Calculated properties

1. intermetallic TiW2 (space group I4/mmm, #139): PBE unit-cell parameter a 3.176 Å, cell parameter along the c axis 9.597 Å, density 14.26 g/cc, nearest-neighbor distance averaged over all atoms 2.727 Å
2. AlB5Sb6 (space group Amm2, #38): LDA (remark: doubtful: it includes the strain energy of another functional's geometry) E_f 0.91 eV/atom
3. wurtzite InSb (space group P63mc), +0.5% biaxial strain in the (11-20) plane: PBE calculated band-gap energy 0.00 eV; vs experiment: unstrained InSb (ZnS type, F-43m): band gap 0.17 eV (298 K)
4. rock-salt lithium chloride, +2% biaxial strain in the (001) plane, other dimensions held: r2SCAN (remark: without LO-TO splitting) maximum zone-center phonon frequency (no LO-TO splitting) 198 1/cm; vs experiment: LiCl (Fm-3m): highest zone-centre phonon 201 cm⁻¹ (film, far-infrared transmission)
5. strontium iodide (SrI2) (space group Pnma, #62), +1.5% uniaxial strain along [100]: PET-MAD-S 1.6 (machine-learned potential) volume per atom 43.6 Å³/atom; vs experiment: unstrained SrI2 (Pnma): volume 42.38 Å³/atom (diffraction)
6. intermetallic SrCa6Sn (space group P4/mmm, #123): PBEsol density 2.549 g/cc, nearest-neighbor distance averaged over all atoms 3.549 Å, unit-cell parameter a 5.238 Å, cell parameter along the c axis 10.61 Å, ⟨d⟩ from the Sn site to its 12 NNs 3.566 Å
7. tungsten molybdenum nitride (W5MoN6) (space group P-6m2, #187), +1% biaxial strain in the (0001) plane: PBE volume per atom 10.5 Å³/atom
8. intermetallic ZnAl (space group Fd-3m, #227): PBEsol density 4.817 g/cc, unit-cell parameter a 6.339 Å, ⟨d⟩ from the Zn site to its 8 NNs 2.745 Å
9. rhombohedral germanium monotelluride, +0.75% biaxial strain in the (0001) plane: PBEsol (remark: without LO-TO splitting) maximum zone-center phonon frequency (no LO-TO splitting) 118 1/cm; vs experiment: unstrained GeTe (rhombohedral, R3m): highest zone-centre phonon 122 cm⁻¹ (A1 mode, Raman)
10. NaCl-type calcium selenide: r2SCAN harmonic mean of the directional hole effective masses 0.433 m₀
11. WMo3S6Se2 (space group P-6m2), +2.25% uniaxial strain along [11-20]: PET-OMat-S+D3(BJ) (machine-learned potential) volume per atom 18.3 Å³/atom
12. scandium(III) telluride (Sc2Te3), two-dimensional structure: PBEsol harmonic mean of the directional hole effective masses 0.151 m₀
13. wurtzite MgTe (space group P63mc), +2% biaxial strain in the (11-20) plane, other dimensions held: PBEsol calculated band-gap energy 2.17 eV; vs experiment: unstrained MgTe (β, wurtzite, P63mc): band gap 3.49 eV (direct)
14. STeW (space group R3m, #160): GW (G0W0 from PBE) calculated min. direct gap 2.030 eV
15. intermetallic Cu3In (space group Pm-3m, #221): PET-MAD-S 1.6 (machine-learned potential) longitudinal sound velocity vl (polycrystalline) 4.368 km/s, polycrystalline transverse sound velocity 2.235 km/s, Debye temperature from elastic constants 310.4 K
16. Mn2O7SW (space group P21, #4): PBE+U largest on-site spin moment 4.630 μ_B
17. WCl2Br2 (space group Cm), at 3 GPa: PBE+D3(BJ) unit-cell parameter a 11.46 Å, unit-cell edge length b 6.546 Å, cell parameter along the c axis 8.110 Å, density 6.078 g/cc, nearest-neighbor distance averaged over all atoms 2.405 Å, ⟨d⟩ from the W site to its 6 NNs 2.451 Å
18. zinc titanium tin oxide (Zn2TiSnO6) (space group R3, #146), on the lattice of Cd2TiSnO6: PBEsol calculated min. direct gap 2.170 eV
19. Ag2GePbTe4 (space group Ama2, #40), -1.6% biaxial strain in the (001) plane: TPSS electron band mass 0.41 m₀
20. Ge5PbSi3Sn (space group P1, #1): MS2 (remark: doubtful: it includes the strain energy of another functional's geometry) E_f 0.12 eV/atom
21. YGa3N4 (space group P3m1): PET-OMat-S (machine-learned potential) E_f -0.64 eV/atom
22. ordered MgSe0.25Te0.75 (space group Pmm2, #25): PBEsol Debye temperature from elastic constants 194.9 K
23. cesium osmium bromide (Cs2OsBr6) (space group Fm-3m, #225): PBEsol lowest optical phonon frequency at Γ (imaginary shown as negative) 43.22 1/cm
24. yttrium scandium nitride (YSc4N5) (space group R-3m, #166), -0.8% biaxial strain in the (10-10) plane: PET-MAD-S 1.6 (machine-learned potential) strain energy per atom 2.105 meV atom⁻¹, mean in-plane stress σ∥ (positive = tensile) -3.608 GPa
25. potassium bismuth manganese oxide (K2Bi2Mn2O7) (space group P-3m1, #164): PBE+U largest on-site spin moment 3.980 μ_B
26. gallium aluminum oxide (GaAlO3) (space group R3c, #161), -3% uniaxial strain along [0001], other dimensions held: PBE nearest-neighbor distance averaged over all atoms 1.886 Å, shortest center-to-vertex distance in the O coordination polyhedron 1.877 Å, largest O–ligand distance in the first coordination shell 2.104 Å
27. niobium tungsten sulfide (NbW3S8) (space group P-6m2, #187), at 0.5 GPa: PBE+D3(BJ) unit-cell parameter a 3.183 Å, cell parameter along the c axis 23.93 Å, density 7.123 g/cc, nearest-neighbor distance averaged over all atoms 2.419 Å, shortest center-to-vertex distance in the W coordination polyhedron 2.412 Å, largest W–ligand distance in the first coordination shell 2.412 Å
28. PbNiCl4 (space group C2/m), -1.5% biaxial strain in the (100) plane: rev-vdW-DF2 largest on-site spin moment 1.439 μ_B, strain energy per atom 2.789 meV atom⁻¹, mean in-plane stress σ∥ (positive = tensile) -1.113 GPa
29. B6Ba2O12Zn (space group R-3, #148): PBE electron band mass 0.54 m₀
30. AsNPb3 (space group Pnma, #62): PW91 (remark: doubtful: it includes the strain energy of another functional's geometry) E_f 0.33 eV/atom
31. gallium indium nitride (Ga5InN6) (space group R3, #146): HSE06 calculated band-gap energy 2.59 eV
32. copper scandium aluminum oxide (Cu2ScAlO4) (space group P-3m1, #164): PBE bulk modulus 147 GPa